Computed values

Task: estimate the HSE06+D3 result for Ge1 Sb1 Te3 (R3̄).
Answer: heat of formation -0.09 eV/atom

Q: What does r²SCAN give for zirconium oxide sulfide (ZrOS) (P2₁3) (temperature: 300)?
A: The LTC in the direction of easiest heat flow at 300 K from the phonon Boltzmann equation at the r2SCAN level is 9.24 W m-1 K-1, the mean κ_lat at 300 K with no phonon–isotope scattering (r2SCAN phonon BTE) is 9.49 W m-1 K-1, the fractional four-phonon contribution to the inverse lifetime of heat-carrying phonons at 300 K from Boltzmann transport theory at the r2SCAN level is 3.0 %, the MFP below which phonons contribute 50% of κ_lat at 300 K (r²SCAN, BTE) is 35.7 nm, the lattice thermal conductivity along the a axis at 300 K from the Boltzmann transport equation with r2SCAN is 9.24 W m-1 K-1 and the b-axis κ_l at T = 300 K obtained by solving the BTE with the r²SCAN functional is 9.24 W m-1 K-1.

Q: What does HSE06+D3 give for K8 Se4 Te2 Zn1 (I4̄)?
A: The volume per atom is 29.3 Å^3/atom.

Q: What does r²SCAN give for antimony arsenide (SbAs) (Pnma)?
A: The volume per atom is 28.6 Å^3/atom.
Experimentally, SbAs (R-3m) has a volume of 25.35 Å³/atom (diffraction).

Q: What does GGA-PBEsol give for Cr2AlB2 (Cmmm)?
A: The modulus of rigidity is 190 GPa and the Young's modulus is 452 GPa.

Q: What does r2SCAN+rVV10 give for As1 Bi2 Ga1 Te6 (R3̄)?
A: The calculated band gap is 0.58 eV.

Task: estimate the Boltzmann equation in PET-MAD, on a structure that the potential relaxed and DFT didn't result for yttrium orthotantalate (YTaO₄) (P2/c) (temperature: 300).
Answer: κ_C/(κ_P + κ_C) at 300 K (phonon BTE, ML potential) 4.85 %, 4-phonon scattering normalised by total scattering for heat-transporting modes at 300 K (phonon Boltzmann equation, MLFF) 3.3 %, mean free path above which phonons carry half of the heat at 300 K (Boltzmann transport, machine-learned potential) 25.1 nm, 300 K lattice thermal conductivity (LTC) along a from the Peierls–Boltzmann equation using a machine-learned potential 7.57 W m-1 K-1, κ_L along b at 300 K (BTE, MLIP) 4.83 W m-1 K-1 and phonon thermal conductivity along the c axis at 300 K from the BTE with an ML potential 8.44 W m-1 K-1

Q: What does r2SCAN, with HSE06's ε∞ give for MnSiN2 (Pna21)?
A: The static ε_r is 9.8.